Compound, Symmetry, Case, Theory, Remark, Result, experiment
rhombohedral WSSe, "R3m, no. 160", "ultrathin sheet, thickness of 3 layers", LDA, doubtful, valence band maximum below the vacuum level 5.84 eV, -
tetragonal LaOs₂Si₂, "I4/mmm, no. 139", -, r2SCAN, -, mean atomic volume 18.0 Å3/atom, -
(010)-oriented orthorhombic TaWO₄ surface, "Cmmm, no. 65", 7.1 Å thick, PBEsol, doubtful: it includes the strain energy of another functional's geometry, γ_surf 1.38 J m-2, -
BaTe, -, "slab model of the (110) surface, thickness ~10 Å, Sr replacing the outermost Ba atoms", PW91, -, conduction band minimum below the vacuum level 2.73 eV, -
(100)-oriented orthorhombic TiPtSi₂ surface, "Pmn2₁, no. 31", 7.1 Å thick, PBE, -, work function 3.80 eV, -
rhombohedral Zr₂V₃Fe, "R3̄m, no. 166", "scandium atom occupying a zirconium lattice site (Sc_Zr), doped with 12.5% scandium", PBEsol, -, cell parameter a 5.161 Å; lattice constant c 11.92 Å; ⟨d⟩ from the doped site to its 16 NNs 3.000 Å; per-atom volume change ΔV/V0 -0.216 %, -
GaNb4Se8, F-43m, "neutral Ga interstitial, 26-atom cell, from the pure elements", WC, doubtful: it includes the strain energy of another functional's geometry, energy of formation 1.08 eV, -
(010)-oriented orthorhombic TiCoSi₄ surface, "Amm2, no. 38", 3.5 Å thick, LDA, doubtful: it includes the strain energy of another functional's geometry, γ_surf 1.70 J m-2, -
(112̄0)-oriented rhombohedral Mg₂Zn₃S₅ surface, "R3m, no. 160", 3.9 Å thick, WC, -, conduction band minimum below the vacuum level 2.90 eV, -
orthorhombic Ca₂AuAs, "Immm, no. 71", "neutral vacant arsenic site (Va_As), biaxially strained by -3% in the (110) plane (ordered-cell indices), supercell of 32 atoms, chemical potentials of the pure elements", PBEsol, -, energy of formation 2.44 eV, -
monoclinic MgGeO₃, "C2/m, no. 12", -, MACE-MPA-0 (machine-learned potential), -, Hill shear modulus 39.87 GPa; VRH-averaged elastic modulus E 106.7 GPa; Poisson's ratio (Voigt–Reuss–Hill average) 0.338; longitudinal acoustic velocity (polycrystalline average) 6.117 km s⁻¹; transverse acoustic velocity vT in polycrystalline form 3.025 km s⁻¹; Debye characteristic temperature from elastic data 453.9 K, "MgGeO3 (ilmenite structure, R-3): longitudinal speed of sound 7.97 km/s (polycrystal), transverse speed of sound 4.21 km/s (polycrystal)"
tetragonal HfSiO₄, "I4₁/amd, no. 141", -, HSE06@PBE, -, calculated min. direct gap 7.892 eV, -
monoclinic B₃Al₄NAs₆, "Cm, no. 8", "indium atom occupying a boron lattice site (In_B) (site 1 of 3), 1 in every 9 substituted", r2SCAN, doubtful: it includes the strain energy of another functional's geometry, ΔE_sub -0.90 eV, -
(010)-oriented monoclinic BaGa₂As₂ surface, "P2₁/c, no. 14", 5.1 Å thick, PBE, -, conduction band minimum below the vacuum level 2.68 eV, -
antifluorite Ca₂Ge, -, -, LDA, -, calculated largest eigenvalue gap in the neighborhood of the Fermi level 0.534 eV; calculated HOMO-LUMO gap 0.534 eV, -
Ag, -, -, PBEsol, -, mean atomic volume 16.6 Å3/atom, "volume 17.05 Å³/atom (293 K, diffraction)"
(001)-oriented orthorhombic Sc₂InN₃ surface, "Immm, no. 71", 4.8 Å thick, PBEsol, -, nearest-neighbor distance averaged over all atoms 2.225 Å; film thickness measured between the outermost atomic centers 3.230 Å; shortest interatomic distance 2.182 Å, -
rhombohedral Zn₂GaAl₃O₈, "R3̄m, no. 166", "neutral vacant zinc site (Va_Zn), 28 atoms per supercell", r2SCAN+rVV10, -, total spin moment per cell 2 μ_B; largest on-site spin moment 0.426 μ_B, -
trigonal PtTe₂, "P3̄m1, no. 164", "iodine atom occupying a tellurium lattice site (I_Te), 1 in every 18 substituted", rSCAN, doubtful: it includes the strain energy of another functional's geometry, ΔE_sub 0.50 eV, -
Sn2S3Se, P3m1, -, PBE0@PBE, -, calculated largest eigenvalue gap in the neighborhood of the Fermi level 1.889 eV; calculated HOMO-LUMO gap 1.889 eV, -
InGa3As2Sb2, P3m1, -, PBE, doubtful: the cell and its end members may not have kept one structure, Ga₂AsSb–In₂AsSb mixing energy (P3m1 endmembers as reference) 35.86 meV atom⁻¹, -
D022-TiGa₃, -, -, PBE+rVV10L, -, density of states N(E) averaged over approximately EF ± 0.2 eV 0.378 states/eV per atom; Fermi velocity averaged over the Fermi surface 5.364 10⁵ m/s, -
monoclinic MoW₃Te₈, "Pm, no. 6", "neutral vacant tellurium site (Va_Te) (site 3 of 8), 24 atoms per supercell", PBE+D3(BJ), -, mean outward displacement of first-shell atoms from the defect site -0.061 Å; greatest distance moved by any host atom 0.276 Å, -
ZrTiSn2S8, P2, -, MACE-MPA-0+D3(BJ) (machine-learned potential), -, lowest ω_opt(Γ) (< 0 if imaginary) 52.62 cm^-1, -
TaNbC2, R-3m, -, AM05, -, density of states N(E) averaged over approximately EF ± 0.4 eV 0.333 states/eV per atom, -
trigonal Sc₆NiTe₂, "P31m, no. 157", "selenium atom occupying a tellurium lattice site (Se_Te), 1 in every 6 substituted", r2SCAN, -, density of states N(E) averaged over approximately EF ± 0.4 eV 0.984 states/eV per atom, -
orthorhombic MgSiN2, Pna21, "B substituting for Si, 25% B", HSE06+D3(BJ), -, calculated largest eigenvalue gap in the neighborhood of the Fermi level 4.282 eV; calculated HOMO-LUMO gap 0.000 eV; total spin moment per cell 1 μ_B; largest on-site spin moment 0.313 μ_B, undoped MgSiN2 (Pna21): band gap 5.6 eV (X-ray emission and absorption)
(112̄0)-oriented trigonal WSiC₂ surface, "P3m1, no. 156", 9.3 Å thick, PBEsol, -, density of states N(E) averaged over approximately EF ± 0.2 eV 0.345 states/eV per atom, -
C11b Ti₂Pd, -, -, AM05, doubtful: it includes the strain energy of another functional's geometry, heat of formation -0.46 eV per atom, -
cubic BaSrHfTiO₆, "F4̄3m, no. 216", -, PBE, -, mean atomic volume 13.5 Å3/atom, -
tetragonal AuGaGeTe₄, "I4̄, no. 82", -, PBE, -, D_calc 6.330 g cm⁻³; nearest-neighbor distance averaged over all atoms 2.677 Å; cell parameter a 6.122 Å; lattice constant c 11.90 Å; average distance from Te to its 3 nearest neighbors 2.702 Å, -
ScBiSSeTe, -, ultrathin sheet, LDA, doubtful, conduction band minimum below the vacuum level 5.20 eV, -